When cubic Cs4I3Br (space group Im-3m) is calculated with DFT-PBE, the enthalpy of formation is -1.68 eV atom⁻¹.
When the (100) surface of TiVO4 (space group Pmn21) (4.4 Å film) is calculated with DFT-PBE, the ionization potential (IP) is 5.42 eV.
When a neutral N interstitial in β-Si3N4 (space group P63/m) (28-atom cell) is calculated with DFT-PBE, the theoretical widest gap in the density of states around EF is 2.002 eV and the theoretical gap between the highest occupied and lowest unoccupied levels is 0.759 eV. Measurements on undoped Si3N4 (Fd-3m) find a band gap of 4.85 eV (powder, soft X-ray emission and absorption).
When rhombohedral HfTi3N4 (space group R-3m) is calculated with DFT (LDA), the electronic DOS in a window of about ±0.4 eV centered on the Fermi energy is 0.396 states/eV per atom.